Simulation summary

In$_{2}$Al$_{5}$P$_{5}$N$_{2}$ (space group R3m, #160); MACE-MPA-0 (machine-learned potential); bulk modulus B$_{0}$: 86 GPa
Mo4NiGaS8 (space group F-43m), on the lattice of Cr4NiGaS8; DFT-r2SCAN; bulk modulus B$_{0}$: 129 GPa
CaLaFe$_{4}$Si$_{4}$ (space group P4/mmm, #123); SevenNet-0 (machine-learned potential); bulk modulus B$_{0}$: 111 GPa
Ga$_{3}$PAs$_{2}$ (space group I$\bar{4}$m2, #119); PET-OMat-S (machine-learned potential); bulk modulus B$_{0}$: 64 GPa
BaRu$_{3}$Cu$_{2}$ (space group P6/mmm, #191); DFT-r2SCAN; bulk modulus B$_{0}$: 143 GPa
RbKSnCl$_{6}$ (space group I$\bar{4}$, #82); DFT-HSE06; bulk modulus B$_{0}$: 9 GPa
SrPb$_{2}$Te$_{3}$ (space group P$\bar{3}$m1, #164); vdW-DF2; bulk modulus B$_{0}$: 36 GPa
BaAgSeF (space group P4/nmm); vdW-DF3-opt1; bulk modulus B$_{0}$: 57 GPa
PbTiP2O8 (space group C2/m); MACE-MPA-0 (machine-learned potential); bulk modulus B$_{0}$: 65 GPa
MgScS$_{2}$ (space group R$\bar{3}$m, #166); DFT-PBEsol; bulk modulus B$_{0}$: 91 GPa
Mn$_{3}$PdNi$_{4}$ (space group I4/mmm, #139); SevenNet-0 (machine-learned potential) (remark: doubtful: it relaxed to a cell whose proportions differ from the given one's by over 8%); bulk modulus B$_{0}$: 148 GPa
Bi3O (space group P63/mcm); DFT-PBEsol; bulk modulus B$_{0}$: 75 GPa
L12 Mn3Ge (space group Pm-3m); DFT-r2SCAN; bulk modulus B$_{0}$: 118 GPa [observed: Mn3Ge (hexagonal kagome, antiferromagnetic, P63/mmc): bulk modulus 65.9 GPa (single crystal, 300 K, resonant ultrasound spectroscopy)]
RePt6Zn (space group P4/mmm); SevenNet-0 (machine-learned potential); bulk modulus B$_{0}$: 251 GPa
Ni3Sb (space group I4/mmm); PET-OMat-S (machine-learned potential); bulk modulus B$_{0}$: 165 GPa
FeRh$_{2}$Pt$_{3}$ (space group P3m1, #156); MACE-MPA-0 (machine-learned potential); bulk modulus B$_{0}$: 234 GPa
MgLa$_{2}$Li$_{3}$Al$_{4}$ (space group P$\bar{4}$m2, #115); DFT-r2SCAN; bulk modulus B$_{0}$: 37 GPa
YPt$_{7}$ (space group Fm$\bar{3}$m, #225); PET-OMAD-S (machine-learned potential); bulk modulus B$_{0}$: 211 GPa
Nb$_{7}$Cu (space group I4/mmm, #139); PET-OMat-S (machine-learned potential); bulk modulus B$_{0}$: 160 GPa
NbIr$_{2}$Co (space group Ama2, #40); DFT-r2SCAN; bulk modulus B$_{0}$: 308 GPa
Y$_{2}$Zr$_{6}$SO (space group Fm$\bar{3}$m, #225); SevenNet-0 (machine-learned potential); bulk modulus B$_{0}$: 104 GPa
Ni2SnSb (space group Amm2); PET-OMat-S (machine-learned potential); bulk modulus B$_{0}$: 107 GPa
TiMnIrPt (space group Pmmm); DFT-PBEsol; bulk modulus B$_{0}$: 219 GPa
CoNi$_{2}$CuSn$_{4}$ (space group P3m1, #156); PET-OMat-S (machine-learned potential); bulk modulus B$_{0}$: 103 GPa